DFT results

Compound  Symmetry  Case  Functional  Remark  Result  lab value
ZrNH(110) surface  F-43m  7.0 Å thin film  r2SCAN+SOC  -  ionization potential (IP) 4.51 eV  -
Au5Cu  Amm2  (010) surface, 7.1 Å film  HSE06 hybrid DFT  -  calculated bandgap 0.00 eV  -
NaGeSb  P6₃mc  -  WC  doubtful: it includes the strain energy of another functional's geometry  heat of formation -0.18 eV atom⁻¹  -
ZrPd₅Ga  P4/mmm  neutral antisite Pd on the Ga sublattice (PdGa), 28-atom simulation cell, with respect to the elemental phases  PET-MAD-S 1.6 (machine-learned potential)  -  formation enthalpy 2.39 eV  -
WSiC₂(11-20) surface  R3m  9.3 Å thin film  DFT-LDA  -  electronic density of states near the Fermi level (within about 0.2 eV) 0.402 states/eV per atom  -
V₅Au(100) surface  Cmmm  4.4 Å thin film  WC  -  WF 4.23 eV  -
La₃IrO₇  Cmcm  -  PBEsol+SOC  doubtful  electronic density of states near the Fermi level (within about 0.4 eV) 0.415 states/eV per atom; largest local spin magnetic moment μ_spin 0.543 μB; largest absolute orbital contribution to an atom's magnetic moment 0.177 μB  -
Nb₃In  Pm-3n  Zr dopant on an In site (ZrIn), 1 out of 8  DFT-LDA  doubtful: it includes the strain energy of another functional's geometry  energy of substitution -0.07 eV  -
tetragonal GeP  I4mm  (110) surface, 5.0 Å film  DFT-LDA  doubtful: it includes the strain energy of another functional's geometry  E_surf 0.65 J/m^2  -
Hf₂ZrC₂N  P-3m1  -  DFT (PBEsol)  -  elastic modulus C33 488.5 GPa; elastic modulus C44 200.4 GPa; Hill-averaged Poisson ratio 0.197; longitudinal wave speed cL in a polycrystal 6.786 km/s; polycrystalline transverse sound velocity 4.170 km/s; Debye temperature ΘD from the average sound velocity 595.8 K  -
Tl₂GeSe₃  P-1  S dopant on a Se site (SSe) (site 2 of 3), 1 out of 18  DD-RSH-CAM  -  calculated largest spacing between adjacent energy levels near the Fermi level 1.871 eV; calculated HOMO-LUMO energy gap ΔEHL 1.871 eV  undoped Tl2GeSe3 (triclinic, P-1): band gap = 1.7 eV
Ga₃BAs₄  P1  Te dopant on a B site (TeB), 1 out of 4  r2SCAN meta-GGA  -  total magnetic moment per cell 1 μB; largest local spin magnetic moment μ_spin 0.238 μB  -
AuAsO₄  I-4  -  DFT (PBEsol)  -  B0 51 GPa  -
Ba₂Fe₂OSe₂F₂  I4/mmm  -  r2SCAN meta-GGA  -  a-axis lattice constant 4.173 Å; cell length c 19.73 Å  a = 4.195, c = 19.522 Å (293 K, X-ray diffraction)
LaIrNi₂(11-20) surface  R3m  8.4 Å thin film  HSE06 hybrid DFT  doubtful: it includes the strain energy of another functional's geometry  E_surf 1.67 J/m^2  -
WCr₃  Fm-3m  neutral antisite W on the Cr sublattice (WCr) (next to 8 Cr), supercell size: 32 atoms  r2SCAN meta-GGA  doubtful  average outward relaxation of the first-neighbor shell around the defect 0.013 Å; largest displacement of a host atom 0.021 Å  -